DFT results

GeZr$_3$O$_8$ [P$\bar{4}$m2, No. 115]
functional: DFT (PBE)
cell volume per atom: 11 A^3/atom
measured: GeZr3O8 (I-42m): volume = 10.91 Å³/atom (diffraction)

NbSnS2Se2 [P3m1], -1.6% biaxial strain in the (0001) plane
functional: rev-vdW-DF2
cell volume per atom: 22 A^3/atom